DFT results

LiScZrCoCu2Al3 in Pm by r²SCAN+rVV10 (remark: doubtful: the cell and its end members may not have kept one structure) → energy of mixing ΔE<sub>mix</sub> (reference states: Sc<sub>2</sub>ZrCoCu<sub>2</sub>Al<sub>3</sub> and Li<sub>2</sub>ZrCoCu<sub>2</sub>Al<sub>3</sub>, both in space group Amm2) 27.93 meV/atom
3C-SiC in F-43m, No. 216, W<sub>Si</sub> defect, substitution level 1/27 by DFT-r2SCAN (remark: doubtful: the moment doesn't fit the electron count, so bands are partly filled on this k-mesh) → net μ<sub>spin</sub> per cell 1.846 μ_B, largest local spin magnetic moment μ<sub>spin</sub> 0.870 μ_B
La<sub>2</sub>Zn<sub>4</sub>Ge<sub>2</sub>CN in C2/m, No. 12 by PET-OMAD-S (machine-learned potential) → polycrystalline shear wave velocity 2.358 km s⁻¹, Θ<sub>D</sub> (elastic) 306.6 K
LaPtGa<sub>2</sub>Al(100) in Imm2, No. 44, film thickness 4.3 Å by rev-vdW-DF2 → DOS within ~0.2 eV of E<sub>F</sub> 0.873 states/eV per atom
FeCo<sub>4</sub>Ge, (100) slab, ≈15-Å-thick layer, indices in the ordered crystal's lattice basis by DFT-r2SCAN → E<sub>vac</sub> − E<sub>F</sub> 4.36 eV
SrY<sub>2</sub>Te<sub>4</sub> in Cmcm, No. 63 by PET-OMat-S (machine-learned potential) → atomic volume 35.0 A^3/atom
Sc<sub>4</sub>SiPS<sub>2</sub> in I-4m2, No. 119 by DFT-r2SCAN → atomic volume 18.7 A^3/atom
Mg<sub>3</sub>Y<sub>3</sub>Rh<sub>2</sub>Zn(10-10) in P-62m, No. 189, film thickness 12.8 Å by r²SCAN+D3(BJ) → E<sub>surf</sub> 1.47 J m-2
Ti<sub>3</sub>In(110) in Fm-3m, No. 225, film thickness 6.9 Å by AM05 (remark: doubtful: the cell's symmetry or starting geometry may have kept it from a lower structure) → largest local spin magnetic moment μ<sub>spin</sub> 1.323 μ_B
HfZrSe<sub>4</sub>I<sub>4</sub> in P1, No. 1 by PET-OMat-S+D3(BJ) (machine-learned potential) → formation energy -1.05 eV/atom
ZnIn2S4 in R3m, sheet, 1 layer by HSE12 → calculated E<sub>gap</sub> 0.35 eV [experimental value: ZnIn2S4 (hexagonal layered, P63mc): band gap 2.88 eV (few layers, 20 layers, optical absorption)]
LaCoGe3 in I4mm by r²SCAN+rVV10 → formation energy -0.60 eV/atom
HfCuZn in P-6m2, (11-20) surface, 6.4 Å film by DFT-r2SCAN → calculated E<sub>gap</sub> 0.00 eV
NbSe<sub>2</sub> in P-6m2, No. 187, Ir<sub>Nb</sub> defect (site 1 of 3), substitution level 1/12 by DFT (LDA) → DOS within ~0.4 eV of E<sub>F</sub> 0.688 states/eV per atom
CsAlH<sub>2</sub>(100) in Cmcm, No. 63, film thickness 5.9 Å by vdW-DF → VBM depth below vacuum 1.51 eV
Sr2NiPdIn2 in Pmn21 by DFT-PBEsol → formation energy -0.45 eV/atom
KBr<sub>3</sub> in R-3m, No. 166, Se<sub>Br</sub> defect (2-fold site), substitution level 1/24 by r²SCAN+rVV10 → net μ<sub>spin</sub> per cell 1 μ_B, largest local spin magnetic moment μ<sub>spin</sub> 0.570 μ_B
GaAl<sub>5</sub>P<sub>6</sub> in R3, No. 146, neutral V<sub>Ga</sub> defect, pure-element reservoirs, 48-atom supercell by DFT (LDA) (remark: doubtful: it includes the strain energy of another functional's geometry) → energy of formation 4.98 eV
In<sub>2</sub>Ga<sub>2</sub>Se<sub>3</sub>Te in Pm, No. 6, ultrathin sheet, 1L nanosheet by HSE06+D3 → calculated minimum direct energy gap 2.310 eV
Cd<sub>4</sub>S<sub>3</sub>Te(010) in Cm, No. 8, film thickness 8.5 Å by DFT-HSE06 → VBM depth below vacuum 6.35 eV
In<sub>6</sub>GaP<sub>4</sub>As<sub>3</sub> in Cm, No. 8 by DFT-HSE06 → calculated largest gap near E<sub>F</sub> 0.982 eV, calculated energy separation between the highest filled and lowest empty states 0.982 eV
RuRh<sub>2</sub>Co<sub>2</sub> in P3m1, No. 156 by MACE-MPA-0 (machine-learned potential) → bulk modulus B<sub>0</sub> 246 GPa
WHg<sub>2</sub>TlF<sub>6</sub> in Immm, No. 71 by PET-MAD-S 1.6 (machine-learned potential) → formation energy -2.03 eV/atom
RuRhZnSn in F-43m, No. 216 by r²SCAN+rVV10 → atomic volume 14.7 A^3/atom